Q: What does hybrid DFT (HSE06) give for Lu₁₆Ti₁₅TeO₅₆ (R3̄m, rhombohedral)?
A: The calculated band gap is 2.17 eV.

Task: estimate the DD-r2SCANH with spin-orbit coupling result for PbGaF₇ (C2/m, monoclinic).
Answer: calculated band gap 5.94 eV

Q: What does DFT (r2SCAN) give for Mg₁₀AlSi₈AsP₂₀ (I4̄, tetragonal)?
A: The calculated band gap is 1.51 eV.

Q: What does hybrid DFT (HSE06) give for Ba₄Sr₃O₂(O₂)₅ (I4/mmm, tetragonal)?
A: The calculated band gap is 3.70 eV.

Task: estimate the DFT (r2SCAN) result for Cs₂NaGdHF₅ (I4mm, tetragonal).
Answer: calculated band gap 4.08 eV

Q: What does hybrid DFT (HSE06) give for CuAlSeS (I2₁2₁2₁, orthorhombic)?
A: The calculated band gap is 2.66 eV.

Q: What does hybrid DFT (HSE06) give for Ba₂ZrTiO₆ (Fm3̄m, cubic)?
A: The calculated band gap is 3.90 eV.
As measured, Ba2ZrTiO6 (alloy, Pm-3m) has a band gap of 3.3 eV (diffuse reflectance).

Task: estimate the DFT (r2SCAN) result for IrBe (Pm-3m).
Answer: calculated band gap 0.00 eV

Task: estimate the hybrid DFT (HSE06) result for Cs₄K₃Mg₆F₁₉ (I4/mmm, tetragonal).
Answer: calculated band gap 8.65 eV

Task: estimate the hybrid DFT (HSE06) result for Mg₃ScN₃ (R3̄, rhombohedral).
Answer: calculated band gap 3.21 eV

Task: estimate the hybrid DFT (HSE06) result for La₄Mg₃W₃O₁₈ (C2/m, monoclinic).
Answer: calculated band gap 4.30 eV

Q: What does HSE06 with spin-orbit coupling give for AuGaTe₂ (I4̄2d, tetragonal)?
A: The calculated band gap is 0.00 eV.

Task: estimate the PBE0 result for β-HfB₂O₅.
Answer: calculated band gap 7.06 eV

Task: estimate the DD-r2SCANH with spin-orbit coupling result for Ba8Bi3AsSe2 (C2).
Answer: calculated band gap 1.30 eV

Task: estimate the hybrid DFT (HSE06) result for BiSb3Te6 (R-3m).
Answer: calculated band gap 0.57 eV
In experiments on BiSb3Te6 (alloy, R-3m), the band gap is 0.17 eV (FTIR absorption edge).

Q: What does hybrid DFT (HSE06) give for NaLa₃GeS₃ (I4₁32, cubic)?
A: The calculated band gap is 0.21 eV.

Task: estimate the DFT (r2SCAN) result for Mg₂Sc₂Zr₂N₃ (P3̄m1, trigonal).
Answer: calculated band gap 0.00 eV

Q: What does DFT (r2SCAN) give for Sc₃SiTe₂ (C2/m, monoclinic)?
A: The calculated band gap is 0.00 eV.

Task: estimate the hybrid DFT (HSE06) result for FrGeCl₃ (Pm3̄m, cubic).
Answer: calculated band gap 1.36 eV

Task: estimate the hybrid DFT (HSE06) result for ZrO₂ (zirconium(IV) oxide) (Pbca, orthorhombic).
Answer: calculated band gap 5.20 eV
As measured, ZrO2 (phase not stated) has a band gap of 5.8 eV.

Task: estimate the DD-RSH-CAM with spin-orbit coupling result for Cs2BaMgH6 (Fm-3m).
Answer: calculated band gap 4.48 eV

Q: What does hybrid DFT (HSE06) give for NaAg₃Ge₂O₆ (P1, triclinic)?
A: The calculated band gap is 1.78 eV.

Task: estimate the hybrid DFT (HSE06) result for BaMnO₃ (barium manganese trioxide) (Pm3̄m, cubic).
Answer: calculated band gap 1.65 eV

Q: What does hybrid DFT (HSE06) give for Tl₃PmCl₆ (P2₁/c, monoclinic) (remark: 4f levels left out)?
A: The calculated band gap is 4.71 eV.

Task: estimate the hybrid DFT (HSE06) result for NiPtP₄ (P2₁/c, monoclinic).
Answer: calculated band gap 0.26 eV

Task: estimate the GW (G0W0 from r2SCAN) result for Na₂Pb₂TeSe₂ (R3̄m, rhombohedral) (start: r²SCAN).
Answer: calculated band gap 2.12 eV

Task: estimate the r2SCAN+U+rVV10 result for La2NiHfO6 (P21/c).
Answer: calculated band gap 4.32 eV

Task: estimate the DFT (r2SCAN) result for CsPd₄As₂ (Cmmm, orthorhombic).
Answer: calculated band gap 0.00 eV

Q: What does DFT (r2SCAN) give for Ta₃AuAl₂C (Fd3̄m, cubic)?
A: The calculated band gap is 0.00 eV.

Task: estimate the hybrid DFT (HSE06) result for MgZnS₂ (F4̄3m, cubic).
Answer: calculated band gap 3.60 eV

Q: What does hybrid DFT (HSE06) give for GeNb₂Te₄ (P2₁/c, monoclinic)?
A: The calculated band gap is 0.20 eV.

Task: estimate the hybrid DFT (HSE06) result for C-type lanthanum sesquioxide.
Answer: calculated band gap 4.94 eV
As measured, La2O3 (C-form, Ia-3) has an optical gap of 5.6 eV (film, onset of strong absorption, UV absorption edge).